Computed values

compound	space group	case	theory	remark	result	experiment
IrCo3GeSi3	R3, rhombohedral	-	SevenNet-l3i5 (machine-learned potential)	without LO-TO splitting	highest optical phonon frequency at Γ 401 cm⁻¹	-
Ti2PtAl5	P2, monoclinic	-	GGA-PBEsol	-	density 5.692 g/cm3; mean nearest-neighbour distance 2.717 Å; a 4.813 Å; unit-cell parameter b 5.585 Å; c lattice constant 4.857 Å; conventional unit-cell parameter β 108.0 degrees	-
Pd4SiGe3	P21/m	at 6 GPa	r²SCAN	-	longest Si bond length in the first coordination shell 2.842 Å; ΔV/V -3.773 %	-
SnGeSe2	R-3m, rhombohedral	-	PET-OMat-S (machine-learned potential)	-	volume 25.2 A^3/atom	-
CdZnSeTe	P3m1, trigonal	ε_[1-100] = -4.5%, uniaxial	GGA-PBE	-	a 4.239 Å; c lattice constant 7.198 Å; density 5.519 g/cm3; mean nearest-neighbour distance 2.562 Å; minimum first-shell distance around Se 2.480 Å; longest Se bond length in the first coordination shell 2.674 Å	-
YZr2Ni3Al3	Imm2, orthorhombic	-	GGA-PBE	-	electronic density of states near the Fermi level (within about 0.4 eV) 0.595 states/eV per atom; energy difference ΔE with respect to the Amm2 ordered configuration 2.069 meV per atom	-
AuCu2Sn	P-6m2, hexagonal	-	PW91	-	volume 18.3 A^3/atom	-
Pb3SnO4	Imma, orthorhombic	-	DFT-LDA	doubtful: it includes the strain energy of another functional's geometry	energy difference ΔE with respect to the P4mm ordered configuration -7.330 meV per atom	-
LiCoF4	P21/c, monoclinic	ε_[100] = -1%, uniaxial	GGA-PBE	not the ground state	a 5.450 Å; unit-cell parameter b 4.795 Å; c lattice constant 5.606 Å; density 3.518 g/cm3; mean nearest-neighbour distance 1.920 Å; minimum first-shell distance around Li 2.003 Å	LiCoF4 (P21/c): a = 5.435, b = 4.653, c = 5.539 Å (170 K, neutron powder diffraction, on the paper's own axes)
YCl (yttrium monochloride)	-	2D sheet, biaxial in-plane strain ε = +1.2%	rSCAN	-	workfunction 4.49 eV	-
RuCoSi2	P21, monoclinic	biaxially strained by -3% in the (001) plane	GGA-PBEsol	-	longest Co bond length in the first coordination shell 2.871 Å; perpendicular strain ε⊥ along the (001) normal 3.317 %	-
B6AlSb7	R3, rhombohedral	-	r²SCAN	doubtful: it includes the strain energy of another functional's geometry	formation energy 0.32 eV/atom	-
AlSb (aluminum antimonide)	F-43m, cubic	-	r²SCAN	-	theoretical min. direct gap 2.003 eV	smallest direct gap = 2.22 eV (single crystal, 300 K, p-type, electroreflectance)
Ti2CdC2	P4mm, tetragonal	at 10 GPa	GGA-PBEsol	-	electronic density of states near the Fermi level (within about 0.2 eV) 0.338 states/eV per atom	-
LaLuS3	P21/m	-	GGA-PBE	-	formation energy -2.03 eV/atom	-
4H-silicon carbide	P63mc, hexagonal	ε_[0001] = -1.6%, uniaxial	GGA-PBE	-	total energy per atom referenced to zero strain 4.781 meV per atom; stress along the uniaxial loading direction (positive for tension) -8.565 GPa	-
Gd2O3 (gadolinium oxide)	C2/m, monoclinic	-	MACE-MPA-0 (machine-learned potential)	-	formation energy -3.59 eV/atom	Gd2O3 (phase not stated): formation enthalpy = -1816 kJ/mol (from heat of combustion of Gd metal, per Gd atom)
ScInAlN3	P3m1, trigonal	ε_[1-100] = -3%, uniaxial	PET-OMAD-S (machine-learned potential)	-	volume 10.5 A^3/atom	-
LuNi2B2C (lutetium nickel borocarbide)	I4/mmm, tetragonal	-	r²SCAN+rVV10	-	electronic density of states near the Fermi level (within about 0.2 eV) 0.465 states/eV per atom	-
CoSbO3	P4mm, tetragonal	-	rev-vdW-DF2	-	largest single-site spin moment (m_max) 2.530 Bohr magnetons	-
WO2Se	P4/mmm, tetragonal	lattice parameters set to WO2S values	PW91	-	theoretical band-gap energy 0.00 eV	-
VTaSe4	P-6m2, hexagonal	NSP calculation	r²SCAN	doubtful: it includes the strain energy of another functional's geometry	energy relative to the solution obtained from ferromagnetic initial spins 247.7 meV per V atom	-
BiGaSe2Te	R3m	-	PBE+D3(BJ)	-	volume 26.6 A^3/atom	-
CoPtNi	P3m1, trigonal	-	GGA-PBEsol	-	a 2.621 Å; c lattice constant 6.201 Å; density 14.08 g/cm3; mean nearest-neighbour distance 2.484 Å	-
Li6SiMoO8	Pm, monoclinic	biaxially strained by -1.5% in the (001) plane	GGA-PBE	-	total energy per atom referenced to zero strain 2.273 meV per atom; mean in-plane normal stress in the tension-positive convention -1.900 GPa	-
SrCu4CTe	R3m, rhombohedral	-	AM05	-	electronic density of states near the Fermi level (within about 0.2 eV) 0.324 states/eV per atom	-
TaNbW2Al12	Pmmm, orthorhombic	-	GGA-PBEsol	-	volume 15.3 A^3/atom	-
Cr2SbTe	P-6m2, hexagonal	biaxially strained by -1.2% in the (0001) plane	DFT-LDA	-	magnetic moment per atom 1.62 μB/atom	-
tetragonal lead titanate	P4mm, tetragonal	biaxially strained by -0.5% in the (001) plane	GGA-PBE	-	ε(0) 31.6	unstrained PbTiO3 (perovskite, P4mm): static permittivity = 200 (approximate value)
SnGeHfSiO8	Imm2, orthorhombic	-	RPBE	-	direction-averaged hole mass mh (harmonic mean) 1.560 m0	-
PdNiGeSi	Pmn21	-	GGA-PBE	-	electronic density of states near the Fermi level (within about 0.2 eV) 0.325 states/eV per atom	-
Fe2Sb	P4/nmm, tetragonal	-	GGA-PBE	-	theoretical band-gap energy 0.00 eV	-